Calculated properties

Stillinger-Weber (force field) predicts that Cd2Hg4STe5 (P3m1) (remark: without LO-TO splitting) has a highest Γ-point phonon frequency of 310 cm-1.
DFT-PBEsol gives Na2ScInCl6 (R3, no. 146) (keeping the Na2ScInBr6 lattice) (remark: without LO-TO splitting) a highest Γ-point phonon frequency of 261 cm-1.
PET-OMAD-S (machine-learned potential) gives Cd4S2SeTe (R3m) (+1.5% uniaxial strain along [1-100], other dimensions held) (remark: without LO-TO splitting) a highest Γ-point phonon frequency of 282 cm-1.
DFT-r2SCAN gives NbWSiC3 (P3m1, no. 156) (remark: without LO-TO splitting) a highest Γ-point phonon frequency of 751 cm-1.
DFT-r2SCAN gives YCoIrGe2 (I-4m2, no. 119) (remark: without LO-TO splitting) a highest Γ-point phonon frequency of 282 cm-1.
optB88-vdW predicts that AlSb (aluminum antimonide) (P42/mnm, no. 136) (keeping the GaSb lattice) (remark: without LO-TO splitting) has a highest Γ-point phonon frequency of 314 cm-1. As measured, unstrained AlSb (F-43m) has a highest zone-centre phonon of 319 cm⁻¹ (infrared reststrahlen reflectivity).
DFT-PBEsol predicts that bixbyite indium sesquioxide ((001) in-plane biaxial strain of +2.4%) (remark: without LO-TO splitting) has a highest Γ-point phonon frequency of 578 cm-1. Experimentally, In2O3 (Ia-3) has a highest zone-centre phonon of 636 cm⁻¹ (at 10 K, by Raman spectroscopy, on a single crystal).
PET-OMAD-S (machine-learned potential) gives PtS2 (platinum(IV) sulfide) (Fd-3m, no. 227) (remark: without LO-TO splitting) a highest Γ-point phonon frequency of 337 cm-1. In experiments on PtS2 (P-3m1), the highest zone-centre phonon is 343 cm⁻¹ (film, Raman).
DFT-HSE06 gives Mg4ZnS5 (I4/m, no. 87) (remark: without LO-TO splitting) a highest Γ-point phonon frequency of 298 cm-1.
DFT-HSE06 predicts that Zr5Ni3 (P4/mmm, no. 123) (remark: without LO-TO splitting) has a highest Γ-point phonon frequency of 210 cm-1.
DFT-PBEsol gives ScInAu2O6 (P2/m, no. 10) (remark: without LO-TO splitting) a highest Γ-point phonon frequency of 754 cm-1.
DFT-r2SCAN predicts that BeMg4S4Te (R3m, no. 160) (remark: without LO-TO splitting) has a highest Γ-point phonon frequency of 602 cm-1.
CAM-B3LYP predicts that MgZrIrAl (F-43m, no. 216) (remark: without LO-TO splitting) has a highest Γ-point phonon frequency of 335 cm-1.
PET-MAD-S 1.6 (machine-learned potential) predicts that Mg3Zn2Sn (P4/mmm) (remark: without LO-TO splitting) has a highest Γ-point phonon frequency of 235 cm-1.
PET-MAD-S 1.6+D3(BJ) (machine-learned potential) gives Fr4ZnAs2 (R-3m, no. 166) (keeping the Fr4ZnP2 lattice) (remark: without LO-TO splitting) a highest Γ-point phonon frequency of 361 cm-1.
DFT-PBEsol predicts that Ga3AlPAs3 (Pmm2, no. 25) ((001) in-plane biaxial strain of +1%) (remark: without LO-TO splitting) has a highest Γ-point phonon frequency of 409 cm-1.
DFT-PBEsol predicts that KLuO2 (P63/mmc, no. 194) (applied [1-100]–[11-20] shear of +4.5%) (remark: without LO-TO splitting) has a highest Γ-point phonon frequency of 500 cm-1.
r²SCAN+D3(BJ) predicts that TiPtS2Se2 (P-3m1) (remark: without LO-TO splitting) has a highest Γ-point phonon frequency of 350 cm-1.
PET-MAD-S 1.6 (machine-learned potential) gives CsLiHgS2 (I-4m2, no. 119) (remark: without LO-TO splitting) a highest Γ-point phonon frequency of 287 cm-1.
DFT-PBEsol predicts that In3AlP2As2 (R3m, no. 160) (remark: without LO-TO splitting) has a highest Γ-point phonon frequency of 359 cm-1.
PET-MAD-S 1.6 (machine-learned potential) gives La4Pd2Zn2BC (I4/mmm, no. 139) (uniaxial strain ε = +2.4% along [100]) (remark: without LO-TO splitting) a highest Γ-point phonon frequency of 762 cm-1.
PET-MAD-S 1.6 (machine-learned potential) predicts that TiRh5 (Cmmm, no. 65) (15 GPa) (remark: without LO-TO splitting) has a highest Γ-point phonon frequency of 279 cm-1.
CHGNet 0.3.0 (machine-learned potential) predicts that Ga4PSb3 (Cm) (-2.4% biaxial strain in the (001) plane) (remark: without LO-TO splitting) has a highest Γ-point phonon frequency of 254 cm-1.
DFT-r2SCAN predicts that Nb2CSi (P63/mmc, no. 194) (remark: without LO-TO splitting) has a highest Γ-point phonon frequency of 599 cm-1.
DFT-PBEsol gives SnPbGe2 (P-4m2, no. 115) (remark: without LO-TO splitting) a highest Γ-point phonon frequency of 211 cm-1.
DFT-r2SCAN predicts that GePbSi2C3Sn (Cm, no. 8) (remark: without LO-TO splitting) has a highest Γ-point phonon frequency of 731 cm-1.
DFT-HSE06 gives Ge6SiC (P3m1, no. 156) (remark: without LO-TO splitting) a highest Γ-point phonon frequency of 657 cm-1.
PET-OMat-S (machine-learned potential) gives Cs2Li2SSe (P4mm) (remark: without LO-TO splitting) a highest Γ-point phonon frequency of 344 cm-1.
PET-MAD-S 1.6 (machine-learned potential) gives K2Ag2TiS4 (C222) (remark: without LO-TO splitting) a highest Γ-point phonon frequency of 398 cm-1.
DFT-PBEsol predicts that Sr5MgO6 (C2/m, no. 12) (remark: without LO-TO splitting) has a highest Γ-point phonon frequency of 452 cm-1.
DFT-HSE06 predicts that CrB-type manganese monoboride (remark: doubtful; without LO-TO splitting) has a highest Γ-point phonon frequency of 800 cm-1.
DFT-HSE06 gives PbPtWO6 (P312, no. 149) (remark: without LO-TO splitting) a highest Γ-point phonon frequency of 784 cm-1.